DFT results

| Formula | Functional | Cell volume per atom [Å3/atom] | expt. |
|---|---|---|---|
| delta-hafnium mononitride | r²SCAN | 12 | volume 11.53 Å³/atom (diffraction) |